Computed values

According to MACE-MPA-0+D3(BJ) (machine-learned potential), ordered Hf0.5Zr0.5S2 (P-3m1, trigonal) (+1.5% biaxial strain in the (0001) plane) has an atomic volume of 22.3 A^3/atom.

At the r²SCAN+rVV10 level, FeBr4 (Cmmm, orthorhombic) (remark: doubtful: it relaxed to a cell whose proportions differ from the given one's by over 8%) shows an atomic volume of 26.8 A^3/atom.

At the BEEF-vdW level, Al5N2P3 (Imm2) shows an atomic volume of 16.0 A^3/atom.

According to GFN1-xTB (tight binding), WC-type ZrS (+2% biaxial strain in the (10-10) plane) has an atomic volume of 20.4 A^3/atom. Measurements on unstrained ZrS (P4/nmm) find a volume of 19.88 Å³/atom (diffraction).